Simulation summary

Sc2InAl2N5 in Immm, at 3 GPa by GGA-PBEsol -> length of lattice vector a 3.076 Å, b-axis lattice constant 4.400 Å, cell length c 15.28 Å, crystal density 5.282 g/cm^3, mean nearest-neighbour distance 2.110 Å, shortest N–X distance (X in the first shell) 2.066 Å
trigonal Zn2CaSb2 in P-3m1 by GGA-PBEsol -> length of lattice vector a 4.418 Å, cell length c 7.341 Å, crystal density 5.545 g/cm^3, mean nearest-neighbour distance 2.775 Å [lab value: a = 4.441, c = 7.464 Å (diffraction)]
Ge3Ga2Te6 in R3m, +2% biaxial strain in the (0001) plane by rev-vdW-DF2 -> length of lattice vector a 4.191 Å, cell length c 60.26 Å, crystal density 6.104 g/cm^3, mean nearest-neighbour distance 2.843 Å, shortest Te–X distance (X in the first shell) 2.821 Å, distance from Te to its farthest first-shell neighbor 3.006 Å
trigonal NbSiC2 in P3m1, -1% biaxial strain in the (0001) plane by GGA-PBE -> length of lattice vector a 3.179 Å, cell length c 16.68 Å, crystal density 4.948 g/cm^3, mean nearest-neighbour distance 1.962 Å, shortest C–X distance (X in the first shell) 1.901 Å, distance from C to its farthest first-shell neighbor 2.159 Å
orthorhombic Al2InN3 in Cmc21 by r2SCAN meta-GGA -> length of lattice vector a 9.760 Å, b-axis lattice constant 5.611 Å, cell length c 5.199 Å, crystal density 4.919 g/cm^3, mean nearest-neighbour distance 1.934 Å, shortest N–X distance (X in the first shell) 1.888 Å
rhombohedral Ga2CaAs2 in R-3m by GGA-PBE -> length of lattice vector a 4.036 Å, cell length c 25.23 Å, crystal density 4.610 g/cm^3, mean nearest-neighbour distance 2.615 Å [lab value: Ga2CaAs2 (trigonal): density = 4.793 g/cm³ (200 K, calculated from X-ray cell)]
tetragonal B2S2Te in I41md by GGA-PBE -> length of lattice vector a 6.256 Å, cell length c 8.736 Å, crystal density 4.144 g/cm^3, mean nearest-neighbour distance 2.009 Å, shortest Te–X distance (X in the first shell) 2.264 Å, distance from Te to its farthest first-shell neighbor 2.264 Å
betaII-lithium orthovanadate, -0.75% biaxial strain in the (001) plane by GGA-PBEsol -> length of lattice vector a 6.247 Å, b-axis lattice constant 5.383 Å, cell length c 4.956 Å, crystal density 2.705 g/cm^3, mean nearest-neighbour distance 1.802 Å, shortest V–X distance (X in the first shell) 1.714 Å [lab value: Li3VO4 (Pmn21): a = 6.336, b = 5.456, c = 4.96 Å (powder X-ray diffraction, on the paper's own axes)]
rhombohedral Al3AuHf2 in R-3m, +2.4% biaxial strain in the (11-20) plane by DFT-LDA -> length of lattice vector a 5.318 Å, cell length c 12.89 Å, crystal density 10.22 g/cm^3, mean nearest-neighbour distance 2.750 Å, shortest Hf–X distance (X in the first shell) 3.030 Å, distance from Hf to its farthest first-shell neighbor 3.312 Å
orthorhombic LiH2OCl in Cmcm by GGA-PBE -> length of lattice vector a 7.708 Å, b-axis lattice constant 7.811 Å, cell length c 7.651 Å, crystal density 1.742 g/cm^3, mean nearest-neighbour distance 1.443 Å, shortest Li–X distance (X in the first shell) 2.022 Å [lab value: a = 7.626, b = 7.711, c = 7.659 Å (173 K, diffraction, on the paper's own axes); LiH2OCl (tetragonal, P42/nmc): density = 1.78 g/cm³]
tetragonal ordered Cs0.6Rb0.4Cl in P4/mmm by GGA-PBE -> length of lattice vector a 4.123 Å, cell length c 20.65 Å, crystal density 3.533 g/cm^3, mean nearest-neighbour distance 3.554 Å
rhombohedral Co23B3C3 in R3m by GGA-PBE -> length of lattice vector a 7.321 Å, cell length c 17.93 Å
hexagonal Ru3YSi2 in P6/mmm, -1.5% biaxial strain in the (11-20) plane by GGA-PBEsol -> length of lattice vector a 5.448 Å, cell length c 3.559 Å, crystal density 8.021 g/cm^3, mean nearest-neighbour distance 2.501 Å, shortest Y–X distance (X in the first shell) 3.113 Å, distance from Y to its farthest first-shell neighbor 3.559 Å
monoclinic Si4Ge3C in Pm by GGA-PBE -> length of lattice vector a 6.495 Å, b-axis lattice constant 3.743 Å, cell length c 6.581 Å, crystal density 3.764 g/cm^3, mean nearest-neighbour distance 2.210 Å, β (conventional cell) 109.3 deg
tetragonal Pd4Se in P-421c, +1% uniaxial strain along [001] by r2SCAN meta-GGA -> length of lattice vector a 5.257 Å, cell length c 5.753 Å, crystal density 10.54 g/cm^3, mean nearest-neighbour distance 2.467 Å, shortest Pd–X distance (X in the first shell) 2.467 Å, distance from Pd to its farthest first-shell neighbor 3.122 Å [lab value: unstrained Pd4Se (P-421c): density = 10.74 g/cm³ (pycnometry); unstrained Pd4Se (tetragonal, P-421c): a = 5.234, c = 5.647 Å]
rhombohedral AlBNAs in R3m, -1.5% biaxial strain in the (0001) plane by GGA-PBEsol -> length of lattice vector a 3.202 Å, cell length c 16.33 Å, crystal density 4.353 g/cm^3, mean nearest-neighbour distance 1.780 Å, shortest N–X distance (X in the first shell) 1.580 Å, distance from N to its farthest first-shell neighbor 1.580 Å